Simulation summary

When Te2SO9 (Cmmm) (at 8 GPa) is calculated with SevenNet-0 (machine-learned potential), the volume is 12.7 Å³/atom. We ran GGA-PBE on trigonal Ti2MoN3 (P-3m1) and found that its volume is 9.7 Å³/atom. When CaF2-type nickel disilicide (+1.5% biaxial strain in the (111) plane) is calculated with GGA-PBEsol, the volume is 13.3 Å³/atom. In the lab, unstrained NiSi2 (Fm-3m) shows a volume of 13.17 Å³/atom (diffraction). We ran MACE-MPA-0 (machine-learned potential) on Hf7ZrN8 (P-6m2) (+1% biaxial strain in the (10-10) plane) and found that its volume is 11.9 Å³/atom. We ran SevenNet-0 (machine-learned potential) on InP3O9 (Cc) and found that its volume is 13.9 Å³/atom. Experiment gives InP3O9 (Cc) a volume of 13.12 Å³/atom (diffraction). When CdAlGaS4 (I-4) (-3% biaxial strain in the (110) plane) is calculated with GGA-PBEsol, the volume is 21.4 Å³/atom. When orthorhombic Co8SiGe3 (Imm2) (at 8 GPa) is calculated with DFT-LDA, the volume is 10.4 Å³/atom. We ran SCAN on alpha-cesium lead tribromide and found that its volume is 41.4 Å³/atom. In experiments on it, the volume is 40.45 Å³/atom (diffraction).